* Ru5Ni2Si2Ge2 in P3m1: DFT (PBEsol) lattice parameter a 4.073 Å, unit-cell edge length c 10.21 Å, crystallographic density Dx 9.329 g/cm^3, mean nearest-neighbour (NN) spacing 2.449 Å
* ZrSiSe4 in I4_1/a: DFT (PBEsol) atomic volume 21.7 Å³/atom
* Ca2Pd2Zn in Immm: BLYP ΔEf -0.87 eV/atom
* Nb2VSi2 in P4/mbm: SCAN+rVV10 optical reflectance for 589 nm light 52.05 %, n(589 nm) 3.245, extinction coefficient κ (λ = 589 nm) 3.008, n(193 nm) 2.170, extinction coefficient κ (λ = 193 nm) 2.304
* TaSi3C2Ge2 in P-4m2: MS2 (remark: doubtful) D(E) averaged from about 0.2 eV below to about 0.2 eV above EF 0.335 states/eV per atom
* MgZnO2 in P3m1, -3% uniaxial strain along [11-20]: LDA+U calculated band gap 2.36 eV; vs measured: MgZnO2 (alloy, P63mc): band gap = 4.5 eV (film)
* V2MoO6 in P-31m, +3.6% biaxial strain parallel to (0001), zero out-of-plane strain: TM calculated band gap 0.00 eV
* Ga4TaNb3O16 in C2: r2SCAN meta-GGA me* 1.12 mₑ
* Ca2CrO4 in I4/mmm, FM: DFT (PBEsol) lattice parameter a 3.666 Å, unit-cell edge length c 11.91 Å, crystallographic density Dx 4.070 g/cm^3, mean nearest-neighbour (NN) spacing 1.986 Å
* HfTaV2O6 in R3, 5 GPa: DFT (PBEsol) D(E) averaged from about 0.2 eV below to about 0.2 eV above EF 0.366 states/eV per atom, spin polarisation in the vicinity of the Fermi level 78.68 %, maximum local spin moment 1.967 μB
* Mo4SSe3Te4 in Cm, +3.6% [010]/[100] shear strain: DFT-LDA calculated direct gap Eg,dir 0.972 eV
* Ta5Nb3Mn4In4 in I4mm, at 2.5 GPa: DFT (PBEsol) D(E) averaged from about 0.4 eV below to about 0.4 eV above EF 0.714 states/eV per atom
* CH3N3O2Se in P-1, 4 GPa: PET-OMat-S+D3(BJ) (machine-learned potential) atomic volume 10.1 Å³/atom
* sodium sulfite in P2_1/c, in the Ag2SO3 lattice: HSE06 hybrid DFT calculated band gap 6.46 eV
* pentacopper silicide in Amm2: PET-MAD-S 1.6 (machine-learned potential) atomic volume 11.6 Å³/atom
* SrMg2V2O8 in R3m: r2SCAN meta-GGA ΔEf -2.74 eV/atom